When WC-type TaC is calculated with DFT (r2SCAN), the N(E) within ~0.2 eV of EF is 0.794 states/eV per atom, the average band velocity magnitude at EF is 3.779 10⁵ m/s, the polycrystalline shear modulus in the Voigt-Reuss-Hill approximation is 139.6 GPa, the VRH Young's modulus is 363.3 GPa, the C11 is 536.8 GPa and the C12 is 177.5 GPa. Experimentally, TaC (B1, Fm-3m) has a shear modulus of 220 GPa (300 K). Experimentally, TaC (Fm-3m) has a Young's modulus of 560 GPa.
When Pd12InSn2 (I4/m) is calculated with DFT (r2SCAN), the crystallographic density Dx is 11.40 g/cm3, the mean nearest-neighbor separation is 2.786 Å, the lattice parameter along the a axis is 6.259 Å, the c lattice constant is 12.11 Å and the average distance from the Pd site to its 12 nearest neighbors is 2.817 Å.
We ran r2SCAN+D3(BJ) on Bi4Te3 (R-3m) (on the lattice of Sb4Te3) and found that its calculated VBM–CBM gap is 0.0 eV.
When C4H12F4O2Se2Sn2 (P-1) is calculated with rVV10, the CBM effective mass is 1.20 m0.
When C13H16Ru (P212121) (at 2 GPa) is calculated with vdW-DF-cx, the CBM effective mass is 4.12 m0.
We ran r2SCAN+rVV10 on MoSn3Se8 (P3m1) (remark: doubtful) and found that its N(E) within ~0.4 eV of EF is 0.258 states/eV per atom.
When W2MoCo3 (Pmm2) is calculated with hybrid DFT (HSE06), the calculated VBM–CBM gap is 0.0 eV.
When N-Nb2O5 (-2.4% (001) biaxial strain) is calculated with hybrid DFT (HSE06), the lattice parameter along the a axis is 27.96 Å, the cell length b is 3.694 Å, the c lattice constant is 17.66 Å, the crystallographic density Dx is 4.682 g/cm3, the mean nearest-neighbor separation is 1.833 Å and the d_min(O–first shell) is 1.732 Å. When unstrained Nb2O5 (phase not stated) is measured, the density is 4.47 g/cm³.
When Sc3AuGa3Ge2 (P-62m) is calculated with hybrid DFT (HSE06), the mean atomic volume is 18 A^3/atom.
When Co4AgCu (Amm2) is calculated with vdW-DF-C09, the magnetization M is 1.1 μ_B/atom.
We ran PET-OMat-S (machine-learned potential) on Pd5Ni (C2/m) and found that its frequency of the lowest Γ-point optical mode (negative values denote imaginary frequencies) is 88.08 1/cm.
We ran DFT (r2SCAN) on FePtNi4 (Cmmm) (+1.5% biaxial strain in the (100) plane) and found that its longest center-to-vertex distance in the Ni coordination polyhedron is 2.626 Å and its strain perpendicular to the (100) plane is -1.760 %.
We ran MACE-MPA-0 (machine-learned potential) on La2MnAlO6 (P4/mmm) and found that its polycrystalline shear modulus in the Voigt-Reuss-Hill approximation is 56.22 GPa, its VRH Young's modulus is 152.5 GPa, its C11 is 306.5 GPa, its C12 is 92.22 GPa, its C13 is 129.8 GPa and its C33 is 271.5 GPa.
We ran DFT-PBEsol on Y2Co4Si3P (P4mm) (antiferromagnetic order between adjacent (101) planes) and found that its magnetization M is 0.0 μ_B/atom.
We ran DFT (r2SCAN) on Zr2HfWN4 (C2/m) and found that its formation energy per atom is -1.5 eV atom⁻¹.
We ran TM on MoZrSnSe6 (P312) and found that its calculated VBM–CBM gap is 0.0 eV.
When In3Ag2Co2Sb3 (P3m1) (under uniaxial strain of -1.2% in the [1-100] direction) is calculated with r2SCAN+SOC, the N(E) within ~0.2 eV of EF is 0.500 states/eV per atom, the E_strain is 0.547 meV/atom and the uniaxial stress σ (positive in tension) is -0.714 GPa.
We ran rev-vdW-DF2 on W3TiSe8 (P-6m2) and found that its formation energy per atom is -0.7 eV atom⁻¹.
We ran hybrid DFT (HSE06) on Mo2RhAl (P4/mmm) (fixed Mo2RhCo cell) and found that its bulk modulus is 344 GPa.
We ran DFT (r2SCAN) on ZrNi2Hg3 (P6/mmm) and found that its crystallographic density Dx is 12.09 g/cm3, its mean nearest-neighbor separation is 2.730 Å, its lattice parameter along the a axis is 5.535 Å, its c lattice constant is 4.195 Å and its average distance from the Hg site to its 8 nearest neighbors is 2.702 Å.
When RbAsBr4 (C2) is calculated with OFR2, the calculated minimum vertical band gap is 2.468 eV.
We ran BEEF-vdW on Au2Al (P63/mmc) and found that its N(E) within ~0.2 eV of EF is 0.258 states/eV per atom.
We ran GFN1-xTB (tight binding) on Bi4Se3 (R-3m) and found that its mean atomic volume is 27 A^3/atom. As measured, Bi4Se3 (R-3m) has a volume of 30.08 Å³/atom (diffraction).
When Mg3Lu4Al (P4/mmm) (-1.2% (001) biaxial strain) is calculated with r2SCAN+D3(BJ)+SOC, the mean atomic volume is 24 A^3/atom.
We ran DFT (r2SCAN) on Ca3SnF2 (Cmcm) (at p = 2 GPa) (remark: doubtful) and found that its hole effective mass (harmonic mean over directions) is 0.585 m0.
When Ru5CoNi2 (I4/mmm) is calculated with LDA (VWN), the calculated VBM–CBM gap is 0.0 eV.
We ran DFT-PBEsol on SrNbB4 (P6/mmm) and found that its formation energy per atom is -0.4 eV atom⁻¹.
When Pd2CuSn (Fm-3m) (fixed Ni2CuSn cell) is calculated with DFT-PBEsol, the N(E) within ~0.2 eV of EF is 0.326 states/eV per atom and the average band velocity magnitude at EF is 10.23 10⁵ m/s.
We ran DFT (r2SCAN) on NaTaF6 (R-3m) and found that its calculated minimum vertical band gap is 6.811 eV.
When HgSnBi2 (I-42d) is calculated with DFT (LDA), the N(E) within ~0.2 eV of EF is 0.197 states/eV per atom.
We ran DFT-PBEsol on CaCoNi3O8 (R-3m) and found that its lattice parameter along the a axis is 5.600 Å, its c lattice constant is 16.23 Å, its crystallographic density Dx is 4.554 g/cm3 and its mean nearest-neighbor separation is 1.913 Å.
When Ta2WB6 (R-3m) (under uniaxial strain of +1% in the [11-20] direction) is calculated with LAK, the N(E) within ~0.2 eV of EF is 0.347 states/eV per atom.